ordered K$_{1.5}$Na$_{0.5}$S (P-4m2) | DFT-r2SCAN | magnetization M 0.00 μ_B/atom
Li$_{2}$B$_{2}$Se$_{5}$ (Cmcm) | DFT-PBE | magnetization M 0.00 μ_B/atom
La2Tc3O9 (P-3m1) | DFT-r2SCAN | magnetization M 0.00 μ_B/atom
Rb$_{2}$NiF$_{5}$ (P4/mmm) | DFT-PBEsol | bandwidth W of the frontier d states 2.26 eV | maximum hopping amplitude t$_{max}$ of the frontier d bands 0.462 eV | frontier d-level spread 1.81 eV
UO2 (Fm-3m) | DFT-HSE06 | calculated band gap 2.44 eV [measured: band gap 2.1 eV (fluorite (cubic), single crystal, spectroscopic ellipsometry)]
UNiAs (P6$_{3}$/mmc) | DFT-r2SCAN | density ρ 11.06 g/cc | formation energy ΔE$_{cp}$ relative to the most competing phases -1 meV/atom | energy of cohesion 5.14 eV atom⁻¹ | electronic density of states at the Fermi level N(E$_{F}$) 0.98 per eV per atom
Mn3Os (Immm) | DFT-r2SCAN | maximum local magnetic moment 3.63 μB | μ_0M_s 0.00 T | unsigned degree of spin polarisation at E$_{F}$ 0.0 % | energy of the lowest non-ferromagnetic order relative to the ferromagnetic state -314 meV per magnetic atom
Y$_{2}$MgSi$_{2}$ (P4/mbm) | DFT-PBE | magnetization M 0.00 μ_B/atom
MnFe2O2F4 (Pnnm) | r2SCAN+U+rVV10 | formation energy -2.39 eV atom⁻¹
LaNdFe2O6 (Pmc21) | r2SCAN+U (remark: 4f moments left out) | maximum local magnetic moment 3.92 μB | μ_0M_s 0.00 T | energy of the lowest non-ferromagnetic order relative to the ferromagnetic state -233 meV per magnetic atom
VClF2 (Ima2) | r2SCAN+U | magnetization M 0.00 μ_B/atom
hexagonal GeO$_{2}$ | DFT-PBE | modulus of rigidity 26 GPa | E 63 GPa [measured: GeO2 (amorphous, glass): Young's modulus 43.3 GPa; GeO2 (amorphous, vitreous): shear modulus 18.1 GPa (298 K)]
MnCl2 (P-1) | r2SCAN+U+rVV10 | atomic volume 22.3 A^3/atom
antiperovskite Cr$_{3}$GaN | DFT-PBEsol | formation energy -0.35 eV atom⁻¹
NaBa3CoVO8 (P3m1) | DFT-r2SCAN | atomic volume 15.8 A^3/atom
W4Co11Al5 (I4/m) | DFT-r2SCAN | atomic volume 12.3 A^3/atom